Simulation summary

RPBE predicts that a Bi dopant on a S site in wurtzite CdS (P6_3mc, no. 186) (1/18 substitution) has a ΔE_sub of 3.19 eV.
PET-OMat-S (machine-learned potential) predicts that the (100) face of Si4C (I-4m2, no. 119) (slab thickness = 5.3 Å) (remark: doubtful: the cells may differ in a second way, such as a distortion that only some of them made, so their differences needn't come from the stated change) has a γ_surf of 1.34 J m-2.
LDA (VWN) gives the (10-10) face of Ti2Ga (P6_3/mmc, no. 194) (slab thickness = 11.6 Å) a N(E) within ~0.2 eV of E_F of 1.494 states/eV per atom.
DFT-PBE predicts that ZrTi2VC2N2 (P2/m, no. 10) has a calculated E_gap of 0.00 eV.
DFT (LDA) predicts that SnSi2CGe2 (P3m1, no. 156) has a bulk modulus B of 98 GPa.
DFT-PBEsol predicts that a neutral missing Ta atom in TaNbO5 (Pm, no. 6) (28-atom supercell, referenced to the pure elements) has an E_f of 17.36 eV.
PW91 gives In substituting for Cd in zinc-blende CdTe (F-43m) (1 in 16) a calculated widest band gap in the vicinity of the Fermi level of 0.452 eV and a calculated HOMO-LUMO gap of 0.000 eV. As measured, undoped CdTe (F-43m) has a band gap of 1.51 eV (single crystal, 300 K, optical absorption).
DFT-PBEsol predicts that the (001) face of rock-salt LiF (slab thickness = 16.0 Å) has a nearest-neighbor distance averaged over all atoms of 1.994 Å, a distance between the top and bottom atomic planes of the slab of 14.11 Å and a minimum distance between any two atoms of 1.969 Å.
MACE-MPA-0+D3(BJ) (machine-learned potential) predicts that a neutral missing Hg atom (site 2 of 3) in Cd3Hg3S2Se4 (P3m1, no. 156) (36-atom supercell, referenced to the pure elements) has an E_f of 1.41 eV.
DFT-r2SCAN predicts that TaNb2N3 (P21/m) has a N(E) within ~0.4 eV of E_F of 0.390 states/eV per atom.
DFT-PBE predicts that the (001) face of ordered W0.5Mo0.5 (P2_1/m, no. 11) (slab thickness = 5.2 Å) has a calculated E_gap of 0.00 eV.
DFT-r2SCAN gives ZnInAlO4 (Imma, no. 74) a volume per atom of 11.1 Å³/atom.
DFT-PBEsol gives the (11-20) surface of CuInSe2 (R3m) (4.1 Å film) an EA of 4.05 eV. In experiments on CuInSe2 (chalcopyrite, I-42d), the electron affinity is 4.58 eV (300 K).
DFT-PBEsol gives Fe2SbAsS2 (P2_1, no. 4) a volume per atom of 15.0 Å³/atom.
PBE+D3(BJ) gives a sheet of ordered W0.5Mo0.5Se2 (Pmma, no. 51) (1L) a valence band maximum below the vacuum level of 5.17 eV.
DFT-PBE gives an Ir dopant on a Fe site in marcasite-type FeSe2 (1/8 substitution) (remark: doubtful: it includes the strain energy of another functional's geometry) a ΔE_sub of 0.25 eV.
PET-OMat-S (machine-learned potential) gives Ti5VC6 (C2/m, no. 12) (remark: without LO-TO splitting) a highest phonon wavenumber at q = 0 (without LO–TO splitting) of 716 cm-1.
DFT-r2SCAN predicts that ordered RbBSe1.25S1.75 (P1, no. 1) has a conduction-band effective mass of 1.30 m_e.
r2SCAN+rVV10 predicts that a sheet of brucite-type H2CoO2 (3 layers thick) has a spin polarization ratio near the Fermi energy of -100 % and a max. atomic spin moment m_s of 2.708 μB.
DFT-PBEsol gives a neutral Cu vacancy in SnCuPF (P4/mmm) (32-atom cell, from the pure elements) (remark: doubtful: it includes the strain energy of another functional's geometry) an E_f of -0.19 eV.
DFT-PBEsol gives the (100) face of CrFeAs (P4/nmm, no. 129) (slab thickness = 5.4 Å) (remark: doubtful) a nearest-neighbor distance averaged over all atoms of 2.374 Å, a distance between the top and bottom atomic planes of the slab of 3.922 Å and a minimum distance between any two atoms of 2.344 Å.
DFT-r2SCAN predicts that LuYO3 (C2/m, no. 12) has a volume per atom of 13.2 Å³/atom.
DFT-PBEsol gives the (001) face of β-La (slab thickness = 7.7 Å) a N(E) within ~0.2 eV of E_F of 1.237 states/eV per atom.
SevenNet-0 (machine-learned potential) gives ordered Al2Sn0.5Si0.5O5 (Amm2, no. 38) an enthalpy of formation of -2.66 eV atom⁻¹.
MACE-MPA-0 (machine-learned potential) gives FeCoNi2 (Pmmm) an enthalpy of formation of -0.04 eV atom⁻¹.
DFT-PBEsol gives chalcopyrite ZnSnAs2 (I-42d, no. 122) an enthalpy of formation of -0.15 eV atom⁻¹. As measured, ZnSnAs2 (I-42d) has a formation enthalpy of -58.6 kJ/mol.
SCAN predicts that a Pb dopant on a Ti site (site 2 of 2) in ordered Hf0.25Ti0.75N (Cmmm, no. 65) (16.7% Pb doping) has a N(E) within ~0.4 eV of E_F of 0.461 states/eV per atom.
optB88-vdW predicts that a neutral Ta vacancy in a sheet of TaMoS4 (36-atom cell) has a N(E) within ~0.4 eV of E_F of 0.549 states/eV per atom.
DFT-PBEsol gives the (100) face of YCu2Ge2 (I4/mmm, no. 139) (slab thickness = 8.0 Å) a N(E) within ~0.2 eV of E_F of 0.496 states/eV per atom.
PBE0@PBE predicts that the (0001) face of phenacite-type Ge3N4 (slab thickness = 6.2 Å) has a calculated smallest valence-to-conduction band gap at the same k-point of 3.043 eV.
PBE+D3(BJ) gives Hf2ZrSe6 (P-31m, no. 162) a volume per atom of 24.2 Å³/atom.
PBE+D3(BJ) predicts that a (110) film of InAs (around 11 Å in thickness) has an EA of 4.15 eV.